Q: What does DFT (r2SCAN) give for RbAu2PTe4 (I222)?
A: The CBM effective mass is 0.66 m0.

Q: What does LAK give for Fe3Al (Fm-3m) (+2.4% biaxial strain in the (111) plane)?
A: The magnetization M is 2.0 Bohr magnetons per atom.
In experiments on unstrained Fe3Al (Fm-3m), the saturation moment per atom is 1.3 μB.

Task: estimate the DFT (PBEsol) result for the chromium aluminum germanide Cr6AlGe (Pm-3).
Answer: bulk modulus 239 GPa

Q: What does DFT (r2SCAN) give for the Hf-Pd-Ag compound Hf2Pd3Ag (P4mm) ([001] axis strained uniaxially by +0.5%)?
A: The avg. transverse strain εT is -0.156 %.

Task: estimate the PET-OMAD-S (machine-learned potential) result for B4PAsSb2 (Amm2).
Answer: average volume per atom 15 Å^3/atom

Q: What does SevenNet-l3i5 (machine-learned potential) give for rhombohedral Sb (+1% equibiaxial strain in (11-20))?
A: The softest optical mode frequency at q = 0 (negative if unstable) is 94.64 cm^-1.

Q: What does optB88-vdW give for Sc2TeSe3 (P1) (-4.5% equibiaxial strain in (010))?
A: The calculated E_gap is 0.2 eV.

Q: What does MACE-MPA-0 (machine-learned potential) give for In3AlP2Sb2 (P3m1)?
A: The softest optical mode frequency at q = 0 (negative if unstable) is 27.63 cm^-1.

Q: What does MACE-MPA-0+D3(BJ) (machine-learned potential) give for Ga2Br4ICl (Cm)?
A: The enthalpy of formation is -1.0 eV atom⁻¹.

Task: estimate the EAM (force field) result for the Ti-Ag compound TiAg (P-6m2) (3/3 SL).
Answer: average volume per atom 18 Å^3/atom
When TiAg (P4/mmm) is measured, the volume is 17.17 Å³/atom (diffraction).

Task: estimate the GFN1-xTB (tight binding) result for GaAl5P5As (Cm) (-1% equibiaxial strain in (001)).
Answer: elastic strain energy 1.951 meV atom⁻¹ and average in-plane normal stress (+ tensile, − compressive) -1.466 GPa

Q: What does PET-OMat-S (machine-learned potential) give for the beryllium cadmium zinc telluride BeCdZn2Te4 (P-4m2)?
A: The softest optical mode frequency at q = 0 (negative if unstable) is 37.95 cm^-1, the average κL at room temperature is 5.807 W/(m K), the lattice contribution to the thermal conductivity normal to the c axis at room temperature is 6.648 W/(m K), the lattice thermal conductivity in the c direction at room temperature is 4.125 W/(m K) and the mean κ_lat of the monoisotopic crystal at room temperature is 5.988 W/(m K).

Task: estimate the hybrid DFT (HSE06) result for Al2BP3 (P3m1) (+3% uniaxial deformation along [0001], cell otherwise fixed).
Answer: calculated E_gap 1.7 eV

Task: estimate the DFT (PBEsol) result for the calcium molybdenum oxide CaMoO4 (P2_1/c).
Answer: enthalpy of formation -2.5 eV atom⁻¹
Experiment gives CaMoO4 (I41/a) a formation enthalpy of -2.691 eV/atom (298 K).

Q: What does DFT (r2SCAN) give for BN (F-43m) (+2% uniaxial deformation along [001], cell otherwise fixed)?
A: The elastic strain energy is 5.956 meV atom⁻¹ and the applied uniaxial stress (σ > 0 for tension) is 16.11 GPa.

Q: What does DFT-LDA give for Mg2Hg2Se3Te (P3m1) (+1% equibiaxial strain in (0001))?
A: The elastic strain energy is 1.434 meV atom⁻¹ and the average in-plane normal stress (+ tensile, − compressive) is 0.794 GPa.

Q: What does DFT (r2SCAN) give for the barium titanium oxide Ba3Ti2O7 (Fmm2)?
A: The unit-cell parameter a is 5.695 Å, the unit-cell edge length b is 21.24 Å, the unit cell dimension c is 5.712 Å, the density ρ is 5.957 g/cm3, the mean nearest-neighbour distance is 2.123 Å and the shortest Ba nearest-neighbour distance is 2.738 Å.

Task: estimate the MACE-MPA-0 (machine-learned potential) result for Nb4InSiC2 (P-6m2).
Answer: average volume per atom 15 Å^3/atom

Task: estimate the HLE16 result for Pb3HgSeTe3 (Amm2) (remark: doubtful).
Answer: CBM effective mass 0.33 m0

Task: estimate the DFT (PBEsol) result for the rubidium lanthanum indium bromide RbLaIn2Br6 (R3).
Answer: calculated smallest valence-to-conduction band gap at the same k-point 2.592 eV

Q: What does DFT (r2SCAN) give for the sodium indium selenide NaInSe2 (P-3m1)?
A: The low-frequency dielectric constant is 15.

Q: What does DFT (PBEsol) give for the Mn-Fe-Ga compound MnFe2Ga3 (Cmmm)?
A: The calculated E_gap is 0.0 eV.

Task: estimate the DFT (PBEsol) result for MgCdSi2P4 (I-4) (-2.4% equibiaxial strain in (001)).
Answer: calculated smallest valence-to-conduction band gap at the same k-point 1.576 eV

Q: What does PBEsol+D3 give for CuGaSTe (I2_12_12_1) (remark: doubtful: it includes the strain energy of another functional's geometry)?
A: The enthalpy of formation is -0.4 eV atom⁻¹.